fct CoPt; BEEF-vdW; total magnetic moment per atom: 1.1 μB per atom; vs experimental value: net moment 1.2 μB/atom
Mn3Fe2NiAl6 in Cmmm; HSE06 hybrid DFT (remark: doubtful: it relaxed to a cell whose proportions differ from the given one's by over 8%); total magnetic moment per atom: 1.4 μB per atom
CaCr4MnSe8 in #216, +1% uniaxial strain parallel to [111]; DFT-LDA; total magnetic moment per atom: 1.2 μB per atom
Ge2LaMn2N in #65; HSE03; total magnetic moment per atom: 0.0 μB per atom
Cr2La2O3S2 in #139; LAK (remark: not the ground state); total magnetic moment per atom: 0.9 μB per atom
CoIn4Ni3 in #229; DFT (PBEsol); total magnetic moment per atom: 0.1 μB per atom
CrRuVZr in #99, constrained to the TaZrCrRu lattice; LAK (remark: doubtful); total magnetic moment per atom: 0.2 μB per atom
Ag2TiInO4 in C2/m, on the lattice of Ag2CrInO4; DFT (PBEsol); total magnetic moment per atom: 0.0 μB per atom
CrRbS2 in #160, +2% (10-10) biaxial strain, out-of-plane dimension fixed; r2SCAN meta-GGA; total magnetic moment per atom: 0.8 μB per atom
Ni2PtPd in P4/mmm; HSE06 hybrid DFT; total magnetic moment per atom: 0.7 μB per atom
CuF4Rh in #65; rVV10; total magnetic moment per atom: 0.0 μB per atom
Cu8Sc2TiZr in #139; PBEsol+SOC; total magnetic moment per atom: 0.1 μB per atom
AlFe in #221; optB86b-vdW (remark: doubtful: the cell isn't fully relaxed); total magnetic moment per atom: 0.3 μB per atom
CaIrO6Rh in #149; PBEsol+SOC (remark: doubtful); total magnetic moment per atom: 0.1 μB per atom
TaVIr2O8 in Immm, -0.5% biaxial strain in the (001) plane; r²SCAN+rVV10; total magnetic moment per atom: 0.0 μB per atom
CuF6Sn in #2; PBEsol+SOC; total magnetic moment per atom: 0.1 μB per atom
L12 Co3Ti in #221; LDA (VWN); total magnetic moment per atom: 0.0 μB per atom
CuF6Ge in #2, (001) plane strained biaxially by -1%; r²SCAN+rVV10; total magnetic moment per atom: 0.1 μB per atom
VSi2I6 in C2/m; PBEsol+SOC; total magnetic moment per atom: 0.3 μB per atom
Bi4Gd4Pd3Pt in #215; TASK; total magnetic moment per atom: 2.3 μB per atom
FeNi2Pt in #123; SCAN; total magnetic moment per atom: 1.3 μB per atom
Fe2NiSn in #216; r2SCAN meta-GGA; total magnetic moment per atom: 1.4 μB per atom
Co2La2O3S2 in #139; WC (remark: not the ground state); total magnetic moment per atom: 0.6 μB per atom
GdO4V in #125, -2% uniaxial strain parallel to [110]; HISS; total magnetic moment per atom: 1.2 μB per atom
B2FePt3 in #42; DFT (PBEsol); total magnetic moment per atom: 0.4 μB per atom
Cs2KMoBrF5 in I4mm, +1.5% biaxial strain in the (001) plane; r2SCAN meta-GGA; total magnetic moment per atom: 0.3 μB per atom
Co2CuNi3 in #123; r2SCAN meta-GGA; total magnetic moment per atom: 0.9 μB per atom
RuCo2Ni2 in R-3m; HISS; total magnetic moment per atom: 1.5 μB per atom
Heusler Co2MnSb in Fm-3m, at 3 GPa; r²SCAN+rVV10; total magnetic moment per atom: 1.5 μB per atom
CuNdSi in #194; PBEsol+U; total magnetic moment per atom: 1.0 μB per atom
rutile MoO2 in P42/mnm, +3.6% shear strain between [110] and [001]; DFT (PBEsol); total magnetic moment per atom: 0.6 μB per atom
B2 MnPd in #221, (001) plane strained biaxially by +1.2%; DFT (PBEsol) (remark: not the ground state); total magnetic moment per atom: 2.2 μB per atom